WZ GaAs | LDA | Debye temperature ΘD from the average sound velocity 337.3 K; vs measured: GaAs (cubic, F-43m): Debye temperature 344 K
HfO2 (space group Pca21), -0.8% uniaxial strain along [010] | SCAN | harmonic average of the effective mass of holes over crystal directions 2.013 m_e
GeSi₂N₄ (space group #6), +3% strain applied along the [100] axis | PBEsol (remark: doubtful) | energy relative to the unstrained structure 8.128 meV atom⁻¹
GaInNAs (space group #156), (11-20)-plane biaxial strain: -0.5% | r2SCAN | εzz (z normal to the (11-20) plane) 0.375 %
AlCuAs₂P₂ (space group #5), (001)-plane biaxial strain: -1.5% | PET-MAD-S 1.6 (machine-learned potential) | energy relative to the unstrained structure 4.189 meV atom⁻¹ | ⟨σ∥⟩ (tension positive) -2.392 GPa
GeSi2O6 (space group C2), +1.2% uniaxial strain along [001] | MACE-MPA-0 (machine-learned potential) | energy relative to the unstrained structure 0.566 meV atom⁻¹ | σ_uniaxial (tensile > 0) 1.112 GPa
GeH (space group #164) | rev-vdW-DF2 | C33 12.99 GPa | C44 7.96 GPa
Mg2STe (space group P3m1) | PBEsol | C33 64.71 GPa | C44 11.99 GPa | ν_VRH 0.358 | polycrystalline longitudinal sound velocity 4.443 km s⁻¹ | aggregate shear-wave velocity VS 2.091 km s⁻¹ | Debye temperature ΘD from the average sound velocity 232.2 K
WTi3O8 (space group C222) | PBEsol | atomic volume 12 Å³ per atom
Mg4SnSiO8 (space group P3m1) | r2SCAN | ΔHf -2.7 eV atom⁻¹
Sn₂SiC (space group #8) | PBEsol | atomic volume 21 Å³ per atom
Nb₃CP₂ (space group #164) | PBEsol | ΔHf -0.6 eV atom⁻¹
Ti₃HfO₈ (space group #12), uniaxial strain ∥ [010]: +3%, transverse dimensions constant | PBEsol | harmonic average of the effective mass of holes over crystal directions 2.127 m_e | energy relative to the unstrained structure 13.60 meV atom⁻¹ | σ_uniaxial (tensile > 0) 13.48 GPa
TiZrN₂ (space group #166) | PBEsol | atomic volume 11 Å³ per atom
tetragonal TiPbO₃, +4.5% strain applied along the [110] axis | PBE | computed min. direct gap 1.633 eV
SiCO4 (space group P21) | PBE | computed min. direct gap 6.402 eV
BiSnCuIn (space group #156) | WC | near-Fermi-level density of states (DOS, window half-width ≈ 0.2 eV) 0.511 states/eV per atom
tetragonal HgCu₂I₄, (100)-plane biaxial strain: -1.2% | GFN1-xTB (tight binding) | harmonic average of the effective mass of holes over crystal directions 1.322 m_e | energy relative to the unstrained structure 0.913 meV atom⁻¹ | ⟨σ∥⟩ (tension positive) -0.370 GPa
ScBN₂ (space group #12), (001)-plane biaxial strain: -2.4% | PBE | atomic volume 9 Å³ per atom
GaInN₂ (space group #156), +1.2% strain applied along the [0001] axis | GFN1-xTB (tight binding) (remark: without LO-TO splitting) | highest Γ-point phonon frequency 458 cm-1
CrNa₂O₃ (space group #70) | PBE+U | atomic volume 11 Å³ per atom
AuLaH4 (space group Cmmm), at 4.5 GPa | r2SCAN | near-Fermi-level density of states (DOS, window half-width ≈ 0.2 eV) 0.079 states/eV per atom
AlY₃O₆ (space group #146), (0001)-plane biaxial strain: -1.6% | CHGNet 0.3.0 (machine-learned potential) | energy relative to the unstrained structure 5.979 meV atom⁻¹ | ⟨σ∥⟩ (tension positive) -4.635 GPa
W₂SSe₃, ultrathin sheet, +3% in-plane uniaxial strain perpendicular to the shortest lattice vector | PBE (remark: doubtful) | valence band maximum below the vacuum level 5.1 eV
Pb2ZrTiO6 (space group Amm2) | PBE | static dielectric constant ε0 133; vs measured: PbZr0.5Ti0.5O3 (alloy): static permittivity 625 (bulk ceramic)
Si₅Ge₃ (space group #215), under biaxial strain of +2.4% in the (111) plane, other dimensions fixed | PBE | mean nearest-neighbour distance 2.423 Å | shortest bond length from Ge to its first coordination sphere 2.437 Å | longest Ge bond length in the first coordination shell 2.466 Å
IrCo₃SiGe (space group #6) | SevenNet-0 (machine-learned potential) | shear modulus (VRH average) 34.96 GPa | E_VRH 98.05 GPa
demicheleite-(Cl) (BiSCl) (space group Pnma) | PBE+D3(BJ) | computed min. direct gap 1.895 eV; vs measured: band gap 1.89 eV (experimental value quoted from Springer Materials)
ZnCdIn4Se8 (space group C2), +0.5% uniaxial strain along [001] | LDA | me* 0.10 m_e
Nb₃HfO₈ (space group #71) | r2SCAN | a-axis lattice constant 6.056 Å | lattice constant b 6.815 Å | cell length c 6.965 Å | volumetric mass density 6.761 g/cm3 | mean nearest-neighbour distance 2.022 Å | shortest bond length from Nb to its first coordination sphere 1.958 Å
Sn₂GeSiO₈ (space group #44), (001)-plane biaxial strain: -2.4% | PBE | atomic volume 10 Å³ per atom
InAlPBi (space group #160) | PBEsol | atomic volume 28 Å³ per atom